First-principles data

FeAlSi in I4mm, tetragonal by r²SCAN (remark: metallic, and in good metals electrons carry most of the heat) -> Pugh's ductility index (B/G) 1.57, compressional wave velocity 7.73 km/s, vt 4.54 km/s, Debye sound velocity vD 5.03 km/s, ΘD 653 K, theoretical minimum κL 1.8 W m⁻¹ K⁻¹
C2S7Cl6 in P-1, triclinic by HSE06 -> calculated electronic band gap 3.88 eV
tetrachlorodiborane(4) in Pbca, orthorhombic by r²SCAN+rVV10 -> CBM effective mass 1.60 m₀
Sc3NiRh2In3 in P-62m, hexagonal by r²SCAN -> ε1 at 633 nm 4.1, imaginary relative permittivity (2nk) at 633 nm 20
Ti4IrN2 in Cmcm, orthorhombic by r²SCAN -> Drude plasma energy ħΩ_p 3.27 eV, root mean square (RMS) electron velocity on the Fermi surface 3.65 ×10⁵ m/s, ρλ 17.4 ×10⁻¹⁶ Ω m², lowest free-carrier plasma energy 2.35 eV, max. plasma freq. 3.83 eV, figure of merit ρλ along the optimal transport axis 13.2 ×10⁻¹⁶ Ω m²
NbWCr4 in F-43m, cubic by r²SCAN -> ε2^inter(3 eV) 23, ε2^inter(5 eV) 21
Sc5Ni4Ge4Si2 in Immm, orthorhombic by r²SCAN -> mean Bader basin volume V_Bader of Sc 11.2 Å3, mean Bader basin volume V_Bader of Ni 15.3 Å3, mean Bader basin volume V_Bader of Ge 20.6 Å3, mean Bader basin volume V_Bader of Si 19.2 Å3
C32H24Cl2Cu2N4O6 in P-1, triclinic by r²SCAN+rVV10 -> H–Cl nearest-neighbor distance 2.05 Å
bismuth arsenide in R3m, rhombohedral by r²SCAN+rVV10 -> elastic modulus c11 116 GPa, elastic modulus c12 30.5 GPa, elastic modulus c13 27.8 GPa, elastic modulus c33 46.7 GPa, elastic modulus c44 24.1 GPa, elastic modulus c14 -16.9 GPa
copper(II) hexafluoroantimonate in P-1, triclinic by r²SCAN+rVV10 -> elastic modulus c11 42.6 GPa, elastic modulus c12 17.9 GPa, elastic modulus c13 15.2 GPa, elastic modulus c22 79.4 GPa, elastic modulus c23 19.4 GPa, elastic modulus c33 45.4 GPa
Y4BiTe3 in I4/mmm, tetragonal by r²SCAN+rVV10 -> Y–Te nearest-neighbor distance 3.08 Å, Y–Bi nearest-neighbor distance 3.09 Å
Rb4OBr2 in I4/mmm, tetragonal by r²SCAN+rVV10 -> mean atomic volume 35.4 Å^3/atom [lab value: volume 36.52 Å³/atom (diffraction)]